First-principles data

| Crystal | Space group | System | Functional | Remark | Result | measured |
|---|---|---|---|---|---|---|
| LaPt3Ga2 | P6/mmm | (0001)-plane biaxial strain: +3%, cell clamped out of plane | r²SCAN | - | calculated band-gap energy 0.00 eV | - |
| B2NAs | P3m1 | - | SevenNet-0 (machine-learned potential) | doubtful: it includes the strain energy of another functional's geometry | ΔEf 0.26 eV/atom | - |
| ZrSiC2 | R3m | - | HSE06@PBE | - | calculated Eg (direct) 1.809 eV | - |
| Ruddlesden–Popper Li2SrNb2O7 | I4/mmm | - | PBEsol | - | volume per atom 11.7 Å³/atom | volume 11.76 Å³/atom (diffraction) |